ZrTaSi [I4/mmm, #139] was studied in r²SCAN+SOC, where its DOS within ~0.2 eV of E$_F$ equals 0.475 states/eV per atom. Within TM, a neutral K vacancy in KCuH2 [I-42d] (32-atom cell, from the pure elements) (remark: doubtful: it includes the strain energy of another functional's geometry) is found to have a defect formation energy of 1.53 eV. Within HSEsol, the (0 1 0) surface plane of Ta$_2$Au [Fmmm, #69] (thickness t = 10.6 Å) is found to have a computed energy gap of 0.00 eV. Within HISS+SOC, the (0 1 0) surface plane of HgZn$_4$S$_2$Te$_3$ [Cm, #8] (thickness t = 4.1 Å) is found to have a computed energy gap of 3.35 eV. Hf$_2$GaN [R3m, #160] was studied in PBEsol, where its compression modulus equals 168 GPa. UNI [P4/nmm, #129] was studied in MS1, where its largest single-site spin moment (m$_{max}$) equals 1.987 μB. Within HSE06, V substituting for Sn in Cu2HgSnS4 [I-42m] (1 in 4) is found to have a computed max. energy gap near E$_F$ of 1.061 eV, a computed occupied-unoccupied gap of 1.061 eV, a total spin moment m$_s$ of the cell of 1 μB and a largest single-site spin moment (m$_{max}$) of 1.270 μB. In the lab, undoped Cu2HgSnS4 (I-42m) shows an optical gap of 0.9 eV (at an unstated temperature). Within PBEsol, an As substitutional on Cd (As$_{\mathrm{Cd}}$) in rock salt CdS [Fm-3m, #225] (1 in every 27 substituted) (remark: doubtful) is found to have a ΔE$_{sub}$ of 0.86 eV. The (0 1 0) surface plane of In$_3$AlN$_2$As$_2$ [Cm, #8] (thickness t = 9.1 Å) was studied in r2SCAN, where its VBM depth below vacuum equals 4.81 eV. Within r2SCAN, Mg substituting for Cu in Cu2GeTe3 [Cm] (1 in 10) is found to have a DOS within ~0.4 eV of E$_F$ of 0.197 states/eV per atom. Within r2SCAN, neutral antisite Al on the Mg sublattice (Al$_{\mathrm{Mg}}$) (next to 2 Cu and 10 Mg) in Mg$_{14}$CuAl [P-6m2, #187] (pure-element reservoirs, 48-atom supercell) (remark: doubtful: a reported test of magnetic order or of stability may not show what is said of it) is found to have a defect formation energy of 0.11 eV. TaFeAs [P-62m, #189] was studied in HSE06 (remark: doubtful: the cell isn't fully relaxed), where its DOS within ~0.4 eV of E$_F$ equals 0.447 states/eV per atom, its spin polarization P close to the Fermi level equals -11.65 % and its largest single-site spin moment (m$_{max}$) equals 2.880 μB.